First-principles data

CoSb2O6 [P-31m]
functional: HSE06
calculated E_gap: 2.64 eV
experimental value: CoSb2O6 (P42/mnm): optical gap 1.82 eV (powder, UV-visible spectroscopy)

AgTaO3 [Pm-3m]
functional: PET-OMat-S (machine-learned potential)
Hill-averaged shear modulus GH: 82.50 GPa
VRH Young's modulus: 217.9 GPa
C11: 399.7 GPa
C12: 103.4 GPa
C44: 54.55 GPa
Poisson's ratio from the Hill-averaged bulk and shear moduli: 0.320

Hf2TiMo3C2 [P3m1]
functional: PBEsol
formation energy from the elements: -0.19 eV atom⁻¹

C22H12N2O2S [P-1], at a pressure of 1.5 GPa
functional: rVV10
remark: without LO-TO splitting
highest Γ-point phonon frequency: 3190 cm-1

Pd8Mn [I4/mmm], AFM, alternating (110) planes
functional: HSE06
calculated E_gap: 0.00 eV

Ir2BC3 [Fmm2]
functional: HSE06
calculated E_gap: 0.00 eV

GaInZn2MgO6 [Pm], +1.5% (001) biaxial strain
functional: PBEsol
harmonic average of the effective mass of holes over crystal directions: 0.831 m₀
strain energy per atom: 4.518 meV atom⁻¹
mean in-plane stress (negative in compression): 4.107 GPa

NiSrGe2 [Cmcm], +1.2% (010) biaxial strain
functional: PBEsol
electronic density of states near the Fermi level (within about 0.2 eV): 0.526 states/eV per atom
strain energy per atom: 1.772 meV atom⁻¹
mean in-plane stress (negative in compression): 1.304 GPa

Bi3NiRh4Sr2 [P-4m2]
functional: MACE-MPA-0 (machine-learned potential)
Hill-averaged shear modulus GH: 16.38 GPa
VRH Young's modulus: 45.73 GPa
C11: 92.98 GPa
C12: 49.85 GPa
C13: 73.47 GPa
C33: 102.4 GPa

ZrMnGe [I4/mmm], +0.75% uniaxial strain along [001]
functional: SCAN
remark: doubtful
V/N: 16.5 Å^3/atom

Sn2PdNiS6 [Cm], cell parameters taken from PdPtSn2S6
functional: r2SCAN+rVV10
mean nearest-neighbour (NN) spacing: 2.344 Å
average nearest-neighbor distance at the 4-coordinate Ni site: 2.271 Å

Co3Mn2Si [Cmmm], -3% (001) biaxial strain
functional: PBEsol
magnetic moment: 1.50 μ_B/atom

GeSe2 [Fdd2]
functional: r2SCAN
distance from selenium to the furthest atom in its first coordination sphere: 2.379 Å

rock-salt ScN [Fm-3m], -0.75% biaxial strain in the (110) plane
functional: PET-OMAD-S (machine-learned potential)
strain energy per atom: 1.860 meV atom⁻¹
mean in-plane stress (negative in compression): -3.541 GPa

AlMg2NaSeS3 [Cm], +1% (010) biaxial strain
functional: PET-OMat-S (machine-learned potential)
strain energy per atom: 0.851 meV atom⁻¹
mean in-plane stress (negative in compression): 0.577 GPa

AlIrTiBe [F-43m]
functional: mBJ+SOC
remark: doubtful
electron effective mass m*: 1.38 m₀